How well do first-principles methods describe MgSiO3 (R-3)?

### Volume
| source | value | notes |
|---|---|---|
| a learned potential, on a structure that the potential relaxed and DFT didn't, by a learned potential, on a structure that it relaxed and DFT didn't | 8.64 Å³/atom | calculated |
| measured | 8.75 Å³/atom | diffraction |

### Formation energy
| source | value | notes |
|---|---|---|
| a learned potential, on a structure that the potential relaxed and DFT didn't, by a learned potential, on a structure that it relaxed and DFT didn't | -3.129 eV/atom | calculated |
| measured | -1490 kJ/mol, or -3.0875 eV/atom | formation enthalpy, ilmenite, 298 K |